Calculated properties

GeSiO4 (Cmmm) | PBE | mean atomic volume: 8.9 Å3/atom
ST12 Ge | r2SCAN+rVV10 | mean atomic volume: 20.6 Å3/atom; vs experiment: volume = 20.45 Å³/atom (diffraction)
BaPbZr2O6 (Amm2), -1% biaxial strain in the (100) plane | PBEsol | mean atomic volume: 14.4 Å3/atom
Sc3InAlN5 (R3m) | PBE | mean atomic volume: 11.2 Å3/atom
orthorhombic BaTiO3, -1.5% biaxial strain in the (010) plane | rigid-ion Morse (force field) (remark: doubtful) | mean atomic volume: 12.6 Å3/atom; vs experiment: unstrained BaTiO3 (Amm2): volume = 12.87 Å³/atom (diffraction)
HgZnS2 (P3m1), -2.4% biaxial strain in the (0001) plane | PET-OMat-S+D3(BJ) (machine-learned potential) | mean atomic volume: 21.8 Å3/atom
zinc-blende SiSn | PBE | mean atomic volume: 27.9 Å3/atom
CoAgAl (P3m1) | PBE | mean atomic volume: 14.5 Å3/atom
In3GaSb4 (P-43m) | LDA | mean atomic volume: 32.2 Å3/atom
Li2GaAlGe2 (Ima2) | PET-OMat-S (machine-learned potential) | mean atomic volume: 18.3 Å3/atom
CrSn2 (Fddd) | MACE-MPA-0 (machine-learned potential) (remark: not the ground state) | mean atomic volume: 20.1 Å3/atom; vs experiment: volume = 19.68 Å³/atom (diffraction)
MoCr2 (Fd-3m) | PBEsol | mean atomic volume: 12.7 Å3/atom
ScPO4 (I-4), +2.4% biaxial strain in the (001) plane | PET-OMAD-S (machine-learned potential) | mean atomic volume: 21.9 Å3/atom; vs experiment: unstrained ScPO4 (I41/amd): volume = 10.43 Å³/atom (diffraction)
BaMgAgN (F-43m) | PET-OMat-S (machine-learned potential) | mean atomic volume: 22.1 Å3/atom
Fe2N (P-31m) | PBE | mean atomic volume: 9.4 Å3/atom; vs experiment: volume = 9.75 Å³/atom (diffraction)
HfRuN2 (P3m1) | RPBE | mean atomic volume: 12.0 Å3/atom